Calculated properties

CsLiGeF<sub>6</sub> [P312] (ε<sub>biax</sub> = +1.5% in the (0001) plane) was studied in HISS, where its calculated smallest direct gap equals 9.659 eV, its energy relative to the unstrained cell equals 1.195 meV/atom and its mean in-plane stress, positive in tension equals 0.735 GPa.

Ca<sub>5</sub>B<sub>3</sub>O<sub>9</sub>F [Cm] (at 6 GPa) was studied in LAK, where its calculated smallest direct gap equals 5.179 eV.

ZrPt<sub>3</sub>S<sub>8</sub> [P-3m1] (using the Hf<sub>3</sub>ZrS<sub>8</sub> cell parameters) was studied in HSE06+D3(BJ), where its calculated smallest direct gap equals 1.559 eV.

Within HSE06 hybrid DFT, Ga4NAs2Sb [I-42m] (at 1 GPa) is found to have a calculated smallest direct gap of 1.076 eV.

ordered Cs<sub>1.5</sub>Li<sub>1.5</sub>P [R-3m] (using the Cs<sub>3</sub>Li<sub>3</sub>As<sub>2</sub> cell parameters) was studied in evGW@r2SCAN, where its calculated smallest direct gap equals 2.925 eV.

Within mTASK, CsRbCdBe2O4 [Cm] is found to have a calculated smallest direct gap of 4.401 eV.

Within HSE06 hybrid DFT, Li<sub>2</sub>AlBS<sub>4</sub> [I-4] is found to have a calculated smallest direct gap of 4.059 eV.

Mg<sub>2</sub>SiSe<sub>4</sub> [Fd-3m] was studied in HSE06 hybrid DFT, where its calculated smallest direct gap equals 0.943 eV.

Within WC, KRb3Pt2H4 [#115] is found to have a calculated smallest direct gap of 1.790 eV.

Within HSE06 hybrid DFT, AlB<sub>3</sub>SbAs<sub>3</sub> [Pm] is found to have a calculated smallest direct gap of 1.121 eV and a hole mass (harmonic mean over directions) of 0.273 m_e.

In the lab, unstrained LuVO4 (I41/amd) shows a band gap of 3.79 eV (normal-incidence reflectance maximum). Within HSE06 hybrid DFT, zircon-type LuVO4 [I41/amd] (-1% uniaxial strain along [110]) is found to have a calculated smallest direct gap of 4.479 eV.

Within HSE06 hybrid DFT, Al2AsSb [Pmn21] (at 3 GPa) is found to have a calculated smallest direct gap of 1.380 eV.

ZnIn2GeO6 [P-3m1] (on the lattice of ZnGa2GeO6) was studied in r2SCAN+D3(BJ)-ATM, where its calculated smallest direct gap equals 0.207 eV.

Within MGGAC, KLuSe<sub>2</sub> [P-3m1] (ε<sub>biax</sub> = +1% in the (10-10) plane) is found to have a calculated smallest direct gap of 3.350 eV.

Within revPBE0, Ag2Ga2S3Te [C2] is found to have a calculated smallest direct gap of 2.614 eV, a shear modulus (Hill average) of 20.03 GPa, a Young's modulus (Hill average) of 53.16 GPa, a Poisson's ratio (Hill average) of 0.327, a longitudinal speed of sound in a polycrystal of 3.973 km/s and a transverse speed of sound in a polycrystal of 2.014 km/s.

SrBi2O6 [P-31m] (+3% biaxial strain in the (10-10) plane) was studied in HSE06 hybrid DFT, where its calculated smallest direct gap equals 2.951 eV, its energy relative to the unstrained cell equals 10.93 meV/atom and its mean in-plane stress, positive in tension equals 3.558 GPa.

YScGaN<sub>3</sub> [P3m1] was studied in ωB97X, where its calculated smallest direct gap equals 7.667 eV.

Within HLE17, In<sub>2</sub>Ga<sub>4</sub>NP<sub>4</sub>As [P1] is found to have a calculated smallest direct gap of 0.605 eV.

MgZnSeTe [Cc] was studied in HSE06 hybrid DFT, where its calculated smallest direct gap equals 2.723 eV.

Within HISS, Ag<sub>2</sub>CdHfS<sub>2</sub>Te<sub>2</sub> [Fmm2] is found to have a calculated smallest direct gap of 1.981 eV and a hole mass (harmonic mean over directions) of 0.563 m_e.

ordered GaSe<sub>0.5</sub>S<sub>0.5</sub> [P2/m] was studied in HSE06 hybrid DFT, where its calculated smallest direct gap equals 2.299 eV.

Within sX-LDA, LiCa<sub>2</sub>AgBr<sub>6</sub> [R3] (uniaxially strained by +4.5% along [1-100]) is found to have a calculated smallest direct gap of 4.320 eV.

Within r2SCANh, LaSb<sub>2</sub>O<sub>4</sub>I [P4/mmm] is found to have a calculated smallest direct gap of 1.869 eV.

Within HSE06 hybrid DFT, Ga<sub>2</sub>Al<sub>2</sub>PAs<sub>3</sub> [R3m] is found to have a calculated smallest direct gap of 2.008 eV.

Within DFT (PBEsol), Y<sub>2</sub>S<sub>2</sub>Se [Immm] is found to have a calculated smallest direct gap of 2.109 eV.

Cs<sub>2</sub>Na<sub>3</sub>LiF<sub>6</sub> [C2] was studied in MS0, where its calculated smallest direct gap equals 6.877 eV.

As measured, unstrained WS2 (P63/mmc) has a smallest direct gap of 1.98 eV (300 K, A exciton transition energy, exciton binding not added). 2H-tungsten disulphide [P6<sub>3</sub>/mmc] (ε<sub>biax</sub> = -1% in the (0001) plane) was studied in HSE06+D3(BJ), where its calculated smallest direct gap equals 2.411 eV.

In the lab, Mg3NSb (Pm-3m) shows a smallest direct gap of 1.3 eV (film, 295 K, optical absorption onset). Within HSE06 hybrid DFT, Mg3NSb [Pm-3m] (at 2 GPa) is found to have a calculated smallest direct gap of 1.551 eV.

In experiments on MgNb2O6 (Pbcn), the optical gap is 4.2 eV (single crystal, 15 K, optical absorption edge). magnesium niobate [Amm2] was studied in HISS, where its calculated smallest direct gap equals 6.127 eV, its shear modulus (Hill average) equals 19.92 GPa, its Young's modulus (Hill average) equals 54.09 GPa, its Poisson's ratio (Hill average) equals 0.358, its longitudinal speed of sound in a polycrystal equals 5.190 km/s and its transverse speed of sound in a polycrystal equals 2.443 km/s.

Mg<sub>2</sub>Ta<sub>2</sub>O<sub>7</sub> [C2/m] was studied in DFT (PBEsol), where its calculated smallest direct gap equals 4.034 eV.

Within r2SCAN+D3(BJ)-ATM, Cu2GeS2Se [Imm2] (-0.5% biaxial strain in the (001) plane) (remark: doubtful: the gap is so narrow that the bands may be crossed or inverted) is found to have a calculated smallest direct gap of 0.033 eV.

Within HSE06 hybrid DFT, pentalithium gallate [P2/m] is found to have a calculated smallest direct gap of 5.737 eV.